| Crystal | Symmetry | System | expt. | Method | Remark | Result |
|---|---|---|---|---|---|---|
| InAl3P2As2 | #25 | under uniaxial strain of -0.8% in the [100] direction | - | GFN1-xTB (tight binding) | - | volume 22.6 Å³ per atom |
| FeCoNi2 | #225 | - | - | GGA-PBE | - | volume 11.3 Å³ per atom |
| NbMoIr6 | #187 | - | - | r²SCAN | - | energy of formation -0.53 eV per atom |
| SnGe | #216 | - | - | GGA-PBEsol | - | shear modulus (Hill average) 30.74 GPa; Young's modulus (Hill average) 77.13 GPa; elastic constant C11 81.81 GPa; elastic constant C12 37.69 GPa; elastic constant C44 38.38 GPa |
| GaAl2Sb3 | #156 | - | - | MACE-MPA-0 (machine-learned potential) | without LO-TO splitting | top optical phonon 285 cm⁻¹ |
| WMo3C4 | #25 | (001) in-plane biaxial strain of +2.4%, no out-of-plane cell relaxation | - | LDA | - | density of states within about 0.2 eV of the Fermi level 0.214 states/eV per atom |
| MgZn2O3 | #156 | biaxially strained by +3% in the (10-10) plane | - | LDA | - | energy relative to the unstrained cell 11.48 meV/atom; mean in-plane stress, positive in tension 5.386 GPa |
| RhAl5 | #38 | - | - | MACE-MPA-0 (machine-learned potential) | - | volume 15.0 Å³ per atom |
| Ag3In | #164 | biaxially strained by +2.4% in the (0001) plane | unstrained Ag3In (Pm-3m): volume 17.79 Å³/atom (diffraction) | LDA | - | volume 18.1 Å³ per atom |
| ε-indium monoselenide | - | biaxially strained by +1.5% in the (0001) plane | unstrained InSe (P-6m2): band gap 1.31 eV (4 K, near-band-edge photoluminescence peak) | PBE+D3(BJ) | doubtful: the gap is so narrow that the bands may be crossed or inverted | theoretical smallest direct gap 0.040 eV |
| Zr2TiGeO8 | #8 | - | - | r²SCAN | - | mean electron mass 1.59 electron masses |
| ZrTiC2 | #123 | - | - | GGA-PBEsol | - | density of states within about 0.2 eV of the Fermi level 0.160 states/eV per atom; mean Fermi velocity 4.974 10⁵ m/s |
| Mn3WP2As2 | Pm | +1.2% biaxial strain in the (001) plane | - | PET-OMat-S (machine-learned potential) | - | energy relative to the unstrained cell 2.798 meV/atom; mean in-plane stress, positive in tension 2.615 GPa |
| Ti2Pd2GeSi | Pmn21 | - | - | SevenNet-0 (machine-learned potential) | - | shear modulus (Hill average) 32.37 GPa; Young's modulus (Hill average) 90.55 GPa; Poisson's ratio (Hill average) 0.399; longitudinal speed of sound in a polycrystal 5.108 km/s; transverse speed of sound in a polycrystal 2.098 km/s; elastic Debye temperature 284.1 K |
| stishovite (SiO2) | P42/mnm | - | optical gap 8.75 eV (single crystal, 290 K, optical absorption threshold) | PBE+D3 | - | theoretical band gap 5.11 eV |
| RbBaI3 | #62 | - | - | GGA-PBEsol | - | energy of formation -1.88 eV per atom |
| GeSb2Se2Te2 | - | two-dimensional (2D) nanosheet, uniaxial Δa/a0 = +1.5%, with a the shortest lattice vector | - | LDA | - | energy relative to the unstrained cell 1.232 meV/atom; uniaxial stress, positive in tension 1.312 N/m |
| Au2Ag3Zn3 | #99 | - | - | PET-MAD-S 1.6 (machine-learned potential) | - | elastic constant C44 37.40 GPa |
| BaCaHfZrO6 | I-4 | +1% biaxial strain in the (100) plane | - | GGA-PBEsol | - | hole mass (harmonic mean over directions) 1.261 m_e; energy relative to the unstrained cell 2.627 meV/atom; mean in-plane stress, positive in tension 3.237 GPa |
| Mn6IrPt | #187 | biaxially strained by +1% in the (0001) plane | - | GGA-PBE | - | density of states at the Fermi level 0.795 states/eV per atom; energy relative to the unstrained cell 4.044 meV/atom; mean in-plane stress, positive in tension 5.330 GPa |
| aktashite (Cu6Hg3As4S12) | - | under uniaxial strain of +1.5% in the [0001] direction | unstrained Cu6Hg3As4S12 (R3): volume 20.43 Å³/atom (diffraction) | GGA-PBEsol | - | volume 20.0 Å³ per atom |
| HgZnBr4 | - | two-dimensional (2D) nanosheet | - | PBE+D3(BJ) | - | electron affinity 4.82 eV |
| cubic germanium telluride | #225 | - | GeTe (R3m): formation enthalpy -49.6 kJ/mol (at 298 K) | GGA-PBEsol | - | energy of formation -0.09 eV per atom |
| AlInGa6Sb8 | #216 | biaxially strained by +2% in the (110) plane | - | PET-OMat-S (machine-learned potential) | - | volume 31.8 Å³ per atom |
| hcp cadmium | - | - | - | r²SCAN+D3(BJ) | - | density of states within about 0.2 eV of the Fermi level 0.206 states/eV per atom; mean Fermi velocity 14.88 10⁵ m/s |
| IrNi3GeSi3 | #6 | - | - | r²SCAN | - | energy of formation -0.48 eV per atom |
| ReAg | Cmmm | - | - | r²SCAN | - | volume 15.8 Å³ per atom |
| SnGe2SiO8 | #5 | biaxially strained by +1.5% in the (100) plane | - | GGA-PBE | - | theoretical smallest direct gap 2.939 eV |
| K2NiF4-type distrontium ruthenate | - | biaxially strained by +0.8% in the (001) plane | - | GGA-PBE | - | density of states within about 0.2 eV of the Fermi level 0.506 states/eV per atom; spin polarisation near the Fermi level 13.81 %; largest spin moment on one atom 0.339 μB; energy relative to the unstrained cell 1.542 meV/atom; mean in-plane stress, positive in tension 2.062 GPa |
| PbSiGe2 | #25 | - | - | GGA-PBEsol | - | density 6.079 g/cm³; mean distance to the nearest neighbour 2.514 Å; lattice constant a 4.145 Å; lattice constant b 4.188 Å; lattice constant c 5.989 Å; mean distance from the Pb site to its 4 nearest neighbours 2.658 Å |
| Pt11Ni2In9 | C2/m | - | - | GGA-PBE | - | lattice constant a 11.28 Å; lattice constant b 8.846 Å; lattice constant c 9.617 Å; β of the conventional cell 125.6 ° |
| Ti3Zn | #221 | using the Ti3Au cell parameters | - | MACE-MPA-0 (machine-learned potential) | - | bulk modulus 89 GPa |